Formula; Symmetry; Case; experiment; Functional; Cell volume per atom [Å^3/atom]
Rn; Im3̄m; pressurized to 6 GPa; -; rVV10; 42.9
Ir-Pt-Cu compound IrPt₂Cu₃; Pmmm; -; -; DFT (PBEsol); 13.2
Ga₃PBi₂; P4/mmm; -; -; MS-PBEl; 22.3
SnSi₃ (tin silicide); P4̄m2; -; -; DFT (PBEsol); 23.3
Al₄GaSb₅ (aluminum gallium antimonide); I4̄; -; -; r2SCAN meta-GGA; 29.4
Ni-Cu compound NiCu₆; C2/m; uniaxially strained by -1.5% along [010]; -; GFN1-xTB (tight binding); 13.6
CO₂ (carbon dioxide); P4₂/mnm; -; CO2 (Pa-3): volume = 14.82 Å³/atom (150 K, diffraction); PET-MAD-S 1.6+D3(BJ) (machine-learned potential); 14.2
Ge5Si2; R3m; at 4.5 GPa; -; GFN1-xTB (tight binding); 22.4
Na₂CuSbS₄; Amm2; under biaxial strain of -3% in the (001) plane; -; DFT (PBEsol); 24.3
LaTiAl2O6; P4/mmm; -; -; r2SCAN meta-GGA; 10.1
Co-Ni compound Co₅Ni₃; Cmmm; uniaxially strained by +2.25% along [100]; -; DFT (PBEsol); 10.4
MoCo₃SiGe₃; P1; pressurized to 5 GPa; -; r2SCAN meta-GGA; 12.5
Ni-Co-Ag compound NiCo₆Ag; P4/mmm; -; -; EAM (force field); 12.0
C₉H₇As₃; P1̄; -; -; rVV10; 13.6
Cd₆ZnTe₇ (cadmium zinc telluride); R3m; -; -; DFT (PBEsol); 33.4
Ag₃SbO₄; C2/c; -; -; SevenNet-0 (machine-learned potential); 16.5